First-principles data

Within LDA (VWN), L12 Fe3Ge is found to have a calculated band gap Eg of 0.0 eV.
A 2D sheet of Sn2CO2 (+3% biaxial strain in its plane) was studied in PBEsol, where its IP equals 7.1 eV.
trigonal Ba3SrNb2O9 [P-3m1, no. 164] (+1% uniaxial strain along [0001]) was studied in PET-MAD-S 1.6 (machine-learned potential), where its mean atomic volume equals 16 A^3/atom. Experimentally, unstrained Ba3SrNb2O9 (P63/mmc) has a volume of 16.33 Å³/atom (diffraction).
monoclinic Ba2SrPb3O9 [Pm, no. 6] was studied in vdW-DF-cx, where its DOS near EF (about ±0.4 eV) equals 0.449 states/eV per atom.
Within r2SCAN+rVV10, rock-salt CsF [Fm-3m] (remark: doubtful) is found to have a me* of 0.58 m_e.
tetragonal Fe2Co2PtAu3 [P4mm, no. 99] was studied in MACE-MPA-0 (machine-learned potential), where its softest optical mode frequency at q = 0 (negative if unstable) equals 58.38 cm^-1.
paraelectric LN (+3% uniaxial strain along [1-100], other dimensions held) was studied in optB88-vdW, where its calculated band gap Eg equals 2.4 eV. As measured, unstrained LiNbO3 (R3c) has a band gap of 4.0 eV (approximate value).
Within HSE06@PBE, YTaO4 [P-4m2] (at 4.5 GPa) is found to have a calculated band gap Eg of 4.3 eV. When YTaO4 (phase not stated) at ambient pressure is measured, the optical gap is 5.1 eV (absorbance spectrum).
Within PET-OMat-S (machine-learned potential), Fe3Co2Pt [P4/mmm] (remark: without LO-TO splitting) is found to have a highest-frequency Γ mode without LO–TO splitting of 260 cm^-1.
InAlN2 [P-4m2] was studied in PW91, where its directional harmonic mean hole mass ⟨1/mh*⟩⁻¹ equals 0.355 m_e.
Within PBE, KLiH2O2 [Pm] (-1% biaxial strain in the (100) plane) is found to have an energy relative to the unstrained structure of 0.519 meV/atom and an average in-plane stress (tensile positive) of -0.393 GPa.
Within PBE, ZrTaC2 [P4/mmm] is found to have a softest optical mode frequency at q = 0 (negative if unstable) of 191.7 cm^-1.
rhombohedral Zn2InAl3O8 [R-3m, no. 166] was studied in r2SCAN, where its directional harmonic mean hole mass ⟨1/mh*⟩⁻¹ equals 1.764 m_e.
Ta6Cr7 [R-3m] was studied in PBE, where its DOS near EF (about ±0.4 eV) equals 0.894 states/eV per atom, its Voigt–Reuss–Hill shear modulus equals 76.99 GPa, its E_VRH equals 207.7 GPa, its elastic constant C11 equals 334.8 GPa, its elastic constant C12 equals 181.0 GPa and its elastic constant C13 equals 173.6 GPa.
Ga5Al3N8 [Cm] (+2.4% biaxial strain in the (001) plane) was studied in RPBE, where its directional harmonic mean hole mass ⟨1/mh*⟩⁻¹ equals 0.491 m_e.
monoclinic ordered W0.5Mo0.5O3 [P21/m, no. 11] (+0.75% biaxial strain in the (001) plane) was studied in rev-vdW-DF2, where its a-axis length equals 3.869 Å, its b equals 3.766 Å, its c-axis length equals 14.04 Å, its ρ equals 6.098 g/cm3, its average nearest-neighbor distance equals 1.789 Å and its d_min(O–first shell) equals 1.684 Å.